At the GGA-PBEsol level, tantalum diarsenide [C2/m, no. 12] (applied [010]–[001] shear of +0.75%) shows a calculated band gap of 0.00 eV.
According to HSE06, V5Co [Cmmm, no. 65] has a calculated band gap of 0.00 eV.
According to r2SCAN+SOC, Pt8Zr [I4/mmm, no. 139] has a calculated band gap of 0.00 eV.
According to r²SCAN, α-sodium monouranate (applied [100]–[010] shear of +4.5%) has a calculated band gap of 2.10 eV.
According to HSEsol, HfRuGe [Ima2, no. 46] has a calculated band gap of 0.00 eV.
At the MN15 level, Y2ScGaN4 [Pmm2, no. 25] shows a calculated band gap of 3.04 eV.
At the r²SCAN level, Zr3TiPd12 [P-3m1] shows a calculated band gap of 0.00 eV.
At the GGA-PBEsol level, ScBiS3 [P-1] shows a calculated band gap of 1.35 eV.
According to GW (G₀W₀@PBEsol), hcp Ru [P63/mmc] (-1.6% biaxial strain in the (0001) plane) has a calculated band gap of 0.00 eV. Experiment gives unstrained Ru (P63/mmc) a band gap of 0 eV (a metal, no gap).
According to r²SCAN, LuInS3 [Cmc21, no. 36] has a calculated band gap of 2.33 eV.
At the r2SCAN0 level, ZnIn2SnP4 [Pmm2] shows a calculated band gap of 2.02 eV.
According to HSEsol, C8H2Br4O4 [C2/m, no. 12] has a calculated band gap of 4.21 eV.
According to DD-r2SCANH, C4H10Se [P1, no. 1] (biaxial ε∥ = +0.5%, (010) plane) has a calculated band gap of 6.59 eV.
According to r2SCAN+D3(BJ)-ATM, LiH4PCO3 [P21/c, no. 14] ([010] axis strained uniaxially by -2.4%) has a calculated band gap of 6.51 eV.
According to vdW-DF-cx, ZrPt3Se5Te3 [P3m1, no. 156] has a calculated band gap of 0.00 eV.
According to HSE06, Mg2Al2CdS6 [C2/m, no. 12] has a calculated band gap of 2.79 eV.